Simulation summary

With r²SCAN+U, we obtain for trigonal NiLi2O2 [No. 164] a modulus of rigidity of 83 GPa and a Young's modulus E of 206 GPa.
Calculations on monoclinic Al2TeS2 [No. 9] with r²SCAN yield a modulus of rigidity of 20 GPa and a Young's modulus E of 49 GPa.
With r²SCAN, we obtain for KNa2FeO3 [Pnma] a modulus of rigidity of 32 GPa and a Young's modulus E of 83 GPa.
With r²SCAN, we obtain for trigonal Y2O2Se [No. 164] a modulus of rigidity of 68 GPa and a Young's modulus E of 170 GPa.
Calculations on cubic AlBe4Ni [No. 216] with r²SCAN yield a modulus of rigidity of 152 GPa and a Young's modulus E of 340 GPa.
Calculations on monoclinic GaMgAgTe3 [No. 9] with r²SCAN yield a modulus of rigidity of 15 GPa and a Young's modulus E of 41 GPa.
Calculations on orthorhombic In9Cu4Nd11 [No. 65] with r²SCAN yield a modulus of rigidity of 28 GPa and a Young's modulus E of 72 GPa.
With r²SCAN, we obtain for omega-Ti (treated as non-magnetic) a modulus of rigidity of 70.5 GPa and a Young's modulus E of 176 GPa. Experiment gives Ti (P6/mmm) a shear modulus of 60 GPa (polycrystal, resonant ultrasound) and a Young's modulus of 152 GPa (polycrystal, resonant ultrasound).
Calculations on hexagonal AlNb3C2 [No. 194] with r²SCAN yield a modulus of rigidity of 148.5 GPa and a Young's modulus E of 362 GPa.
Calculations on monoclinic Ga3Cu3Te4Se2 [No. 5] with r²SCAN+rVV10 yield a modulus of rigidity of 29 GPa and a Young's modulus E of 75 GPa.
With PBEsol, we obtain for ZrTi2H4 [Fd-3m] a modulus of rigidity of 69 GPa and a Young's modulus E of 179 GPa.
Calculations on monoclinic Al3CoY3 [No. 12] with r²SCAN yield a modulus of rigidity of 38 GPa and a Young's modulus E of 96 GPa.